First-principles data

[PET-OMat-S (machine-learned potential)] ZnPt2Mo in No. 123, at the lattice parameters of MoRh2Zn (remark: without LO-TO splitting): highest optical phonon frequency at Γ = 247 cm^-1
[HSE06] InAl3N2P2 in P3m1, on the lattice of GaAl3N2P2 (remark: without LO-TO splitting): highest optical phonon frequency at Γ = 777 cm^-1
[r²SCAN] SnZnCa in No. 186, at 1 GPa (remark: without LO-TO splitting): highest optical phonon frequency at Γ = 230 cm^-1
[Stillinger-Weber (force field)] Zn3Hg4Se2Te5 in No. 160 (remark: without LO-TO splitting): highest optical phonon frequency at Γ = 291 cm^-1
[PET-OMat-S (machine-learned potential)] CoPd5 in P-62m, +0.75% biaxial strain in the (10-10) plane (remark: without LO-TO splitting): highest optical phonon frequency at Γ = 209 cm^-1
[LDA] InCuSe2 in No. 160 (remark: without LO-TO splitting): highest optical phonon frequency at Γ = 232 cm^-1; vs experiment: InCuSe2 (I-42d): highest zone-centre phonon 212 cm⁻¹ (unpolarised far-infrared reflectivity)
[SevenNet-0 (machine-learned potential)] InAu5F8 in No. 119 (remark: without LO-TO splitting): highest optical phonon frequency at Γ = 386 cm^-1
[r²SCAN] In3Sc5N8 in No. 71 (remark: without LO-TO splitting): highest optical phonon frequency at Γ = 614 cm^-1